First-principles data

Crystal & Space group & Case & Theory & Volume [Å³/atom] & experiment \\
\hline
monoclinic Pt$_6$SiGe$_3$ & C2/m & +1.6% axial strain in the [100] direction & DFT (LDA) & 15.6 & - \\
trigonal SrCaAu$_2$Sn$_2$ & P-3m1 & - & DFT (LDA) & 24.0 & - \\
tetragonal Sc$_3$Cu$_2$Zn & P4/mmm & -1% axial strain in the [110] direction & rMS-RPBEl & 17.8 & - \\
monoclinic FeAsS & P2$_1$/c & at 3 gigapascals & DFT (r2SCAN) & 14.0 & FeAsS (P21/c) at ambient pressure: volume = 14.62 Å³/atom (diffraction) \\
trigonal BaBeAsH & P3m1 & - & DFT (LDA) & 17.4 & - \\
tetragonal KCs$_2$F$_3$ & I4/mmm & - & hybrid DFT (HSE06) & 33.1 & - \\
rhombohedral BiGa$_3$S$_2$Te$_4$ & R3m & - & DFT (LDA) & 24.6 & - \\
cubic H & Pa-3 & - & vdW-DF & 11.9 & - \\
Ru2W3CN4 & P3m1 & - & PET-OMat-S (machine-learned potential) & 10.6 & - \\
tetragonal KLiCdTe$_2$ & I-4m2 & - & N12-SX & 31.2 & - \\
cubic Ba$_2$GaTaO$_6$ & Fm-3m & - & MACE-MPA-0+D3(BJ) (machine-learned potential) & 13.3 & - \\
KGeTaO5 & C2/c & - & MACE-MPA-0 (machine-learned potential) & 14.3 & KGeTaO5 (Pna21): volume = 15.31 Å³/atom (diffraction) \\
tetragonal AgMg$_2$GaO$_4$ & I-42m & - & SOGGA & 12.5 & - \\
orthorhombic Ti$_6$Nb$_2$VZn$_3$ & Cmmm & (001) plane strained biaxially by -1.2% & DFT (r2SCAN) & 15.9 & - \\
tetragonal RbMgBi & P4/nmm & - & MACE-MPA-0 (machine-learned potential) & 36.8 & - \\
monoclinic ClF & P2$_1$/c & at 3 gigapascals & r²SCAN+D3(BJ) & 15.8 & - \\